* orthorhombic CuGeO3, point defect Pb(Ge), 1 of 8 replaced: r²SCAN+D3(BJ) (remark: not the ground state; doubtful) calculated largest E_g near the Fermi energy 0.601 eV, calculated E_LUMO − E_HOMO 0.601 eV; vs measured: undoped CuGeO3 (orthorhombic chain germanate, Pmma): band gap = 3.5 eV (optical absorption)
* rhombohedral ordered Ba0.75Sr0.25Mg2 (R3m, rhombohedral), point defect Mg(i)^{0}, 48-atom supercell, elemental reference states: HSE06 (remark: doubtful: it includes the strain energy of another functional's geometry) defect formation enthalpy ΔH_f 1.61 eV
* monoclinic Ta7Mo (C2/m, monoclinic), point defect Nb(Ta) (next to 8 Ta), 1 of 28 replaced: LDA N(E) within ~0.4 eV of E_F 1.191 states/eV per atom
* orthorhombic SnGe2 (Pmm2, orthorhombic), point defect F(i)^{0}, 24-atom simulation cell, Sn-rich chemical potentials: BEEF-vdW (remark: doubtful: it includes the strain energy of another functional's geometry) defect formation enthalpy ΔH_f -2.32 eV
* monoclinic ordered WSe0.5Te1.5 (Cm, monoclinic), two-dimensional structure, layer count 2: HSE06 calculated E_g^dir 1.316 eV
* orthorhombic Rb2CoNi2S4 (Fmmm, orthorhombic), point defect S(i)^{0}, 36 atoms per supercell: HSE06 calculated largest E_g near the Fermi energy 2.147 eV, calculated E_LUMO − E_HOMO 2.147 eV, net magnetic moment of the simulation cell (spin only) 4 μ_B, maximum local spin moment 1.086 μ_B
* double perovskite Sr2AlTaO6 (Fm-3m), Ca substituting for Sr, 1 in 8: PBEsol substitution energy 0.33 eV
* tetragonal SiSe2 (P-4m2, tetragonal), two-dimensional structure, layer count 3: HSE06+D3 average nearest-neighbor distance 2.293 angstrom, height difference Δz between the highest and lowest atoms 15.18 angstrom, average interlayer spacing 6.139 angstrom
* TaNb5As2P4 (P1), neutral As-on-Nb antisite (site 5 of 5), 48-atom cell, from the pure elements: SevenNet-0+D3(BJ) (machine-learned potential) defect formation enthalpy ΔH_f 2.13 eV
* NbRh2Pt (P4/mmm), neutral Pt vacancy, 32-atom cell: LDA N(E) within ~0.4 eV of E_F 0.615 states/eV per atom
* (11-20)-oriented trigonal RhPd surface (P3m1, trigonal), 5.4 Å thin film: r2SCAN N(E) within ~0.2 eV of E_F 1.690 states/eV per atom
* monoclinic MgCd2Sc6In3 (C2/m, monoclinic): r2SCAN density ρ 5.384 g/cm³, average nearest-neighbor distance 3.031 angstrom, unit-cell parameter a 10.00 angstrom, cell length b 7.098 angstrom, c-axis length 7.887 angstrom, β angle of the conventional unit cell 108.0 °